Calculated properties

Within PBEsol, B2 iron monoaluminide (ε_biax = -0.8% in the (111) plane) is found to have a volume of 11.4 Å^3/atom. Measurements on unstrained FeAl (Pm-3m) find a volume of 12.32 Å³/atom (diffraction).
Within MACE-MPA-0 (machine-learned potential), BaSrIrMg (space group R3m) (ε_biax = -1.2% in the (0001) plane) is found to have a volume of 36.0 Å^3/atom.
Ce2Ir3PdSi4 (space group P-4m2) was studied in PBEsol, where its crystal density equals 10.61 g/cm³, its mean distance to the closest neighbouring atom equals 2.548 Å, its cell parameter a equals 4.137 Å, its c-axis lattice parameter equals 9.839 Å and its average Ce-site bond length (16 nearest neighbors) equals 3.186 Å.
CoPd3 (space group Cmmm) was studied in MS0 (remark: doubtful: the cell isn't fully relaxed), where its theoretical energy gap equals 0.00 eV.
Within r2SCAN, PbHg2S3 (space group Cc) is found to have an onset energy of strong light absorption (abs. coeff. 10/μm) of 1.802 eV, a reflectivity R(λ = 589 nm) of 32.53 %, a RI at 589 nm of 3.415, an imaginary part of the refractive index at 589 nm of 0.868, a RI at 193 nm of 1.711 and an imaginary part of the refractive index at 193 nm of 1.542.
Sc2CoRh3Sn2 (space group Fmmm) (ε_[100] = -1.5%, uniaxial) was studied in r2SCAN, where its cell parameter a equals 6.889 Å, its unit-cell edge length b equals 8.568 Å, its c-axis lattice parameter equals 8.702 Å, its crystal density equals 8.988 g/cm³, its mean distance to the closest neighbouring atom equals 2.748 Å and its shortest Rh nearest-neighbour distance equals 2.748 Å.
Sc3FeO6 (space group R-3) was studied in r2SCAN (remark: not the ground state), where its elastic modulus C44 equals 81.21 GPa, its maximum spin magnetic moment on a single atom equals 4.081 Bohr magnetons, its polycrystalline Poisson's ratio ν (Hill average) equals 0.308, its longitudinal sound velocity vl (polycrystalline) equals 8.464 km/s, its S-wave velocity of the polycrystalline material equals 4.462 km/s and its θD from elastic constants equals 657.9 K.
Within HSE06+D3, InSeCl7 (space group P1) (at 4 GPa) is found to have a theoretical minimum vertical band gap of 4.179 eV.
Ba2ZnMoO6 (space group Fm-3m) was studied in CHGNet 0.3.0+D3(BJ) (machine-learned potential), where its volume equals 13.7 Å^3/atom.
CrCo2Ir2ZnGa2 (space group P4mm) was studied in rVV10, where its theoretical energy gap equals 0.00 eV.
Within r2SCAN+D3(BJ), GaAs5Se6Te3 (space group P3m1) (ε_biax = -3% in the (0001) plane) is found to have a volume of 23.5 Å^3/atom.
CdZnS2 (space group Pna2_1) was studied in r2SCAN, where its volume equals 22.3 Å^3/atom.
Within LDA, RbCaH3 (space group Pm-3m) is found to have a theoretical minimum vertical band gap of 2.924 eV.
MnFe2Si (space group Fm-3m) (ε_biax = +1.5% in the (001) plane) was studied in MS-B86bl, where its magnetization M equals 0.75 μ_B/atom. Experiment gives unstrained MnFe2Si (L2_1, Fm-3m) a saturation moment per atom of 0.44 μB.
SrCaCoMoO6 (space group P4/n) was studied in PBEsol, where its average DOS within approximately ±0.4 eV of the Fermi level equals 0.362 states/eV per atom, its maximum spin magnetic moment on a single atom equals 2.569 Bohr magnetons and its total energy with respect to the I-4-ordered phase equals 2.351 meV atom⁻¹.
Within PET-OMat-S (machine-learned potential), In2Ga3Sb5 (space group Cm) is found to have a θD from elastic constants of 212.6 K.
Within PBEsol, Ca3Cu2O5 (space group Immm) is found to have an average DOS within approximately ±0.2 eV of the Fermi level of 0.230 states/eV per atom.
Ca4Bi4O8IBr3 (space group Cm) (biaxially strained by -1.5% in the (010) plane, cell otherwise fixed) was studied in r2SCAN, where its theoretical minimum vertical band gap equals 3.787 eV.
Al7Bi3As2Sb2 (space group R3m) was studied in PBEsol, where its volume equals 28.5 Å^3/atom.
Within PBEsol, MgZnSi2O6 (space group P3m1) (on the lattice of CdZnSi2O6) is found to have an electron effective mass m* of 0.28 m₀.
K4Cu2AsSb (space group Amm2) (-1% uniaxial strain along [100]) was studied in r2SCAN, where its theoretical minimum vertical band gap equals 1.410 eV.
Within HSE06, In2Al4As5P (space group P3m1) is found to have a theoretical energy gap of 1.47 eV.
CdInSbSe (space group R3m) was studied in WC, where its bulk modulus B0 equals 47 GPa.
Ca2ZnO3 (space group P-3m1) was studied in DD-r2SCANH, where its theoretical energy gap equals 5.82 eV.
Co2B (dicobalt boride) (space group I4/mcm) (at a pressure of 2.5 GPa) was studied in HSE12s (remark: doubtful: the cell isn't fully relaxed), where its average DOS within approximately ±0.2 eV of the Fermi level equals 0.227 states/eV per atom, its near-EF spin polarization equals -17.70 % and its maximum spin magnetic moment on a single atom equals 1.998 Bohr magnetons. Experiment gives Co2B (tetragonal I4/mcm) at ambient pressure an ordered moment of 0.76 μB (for Co, magnetization).
V2Re2Mo3 (space group C2/m) was studied in AM05, where its average DOS within approximately ±0.2 eV of the Fermi level equals 0.628 states/eV per atom.
Within HSE06, K2CaPbI6 (space group Fm-3m) (on the lattice of K2CaPbBr6) is found to have a theoretical energy gap of 3.82 eV.
FeCo2Rh (space group C2/m) was studied in BLYP (remark: doubtful: it includes the strain energy of another functional's geometry), where its relative total energy (I-4m2 phase taken as zero) equals 0.31 meV atom⁻¹.
Cs2ThBr6 (space group Fm-3m) (on the lattice of Cs2ThI6) was studied in r2SCAN (remark: doubtful), where its direction-averaged hole mass mh (harmonic mean) equals 2.602 m₀.
Within optB88-vdW, AgCu3S2 (space group R-3m) is found to have a volume of 16.3 Å^3/atom.
LaAu4Cd3 (space group P4/mmm) (constrained to the LaAu4Al3 lattice) was studied in r2SCAN+D3(BJ)-ATM+SOC, where its average DOS within approximately ±0.2 eV of the Fermi level equals 0.443 states/eV per atom.
Within PET-OMAD-S (machine-learned potential), TlTe2 (space group C2/m) is found to have a lowest zone-centre optic mode frequency (negative when imaginary) of 31.95 cm⁻¹.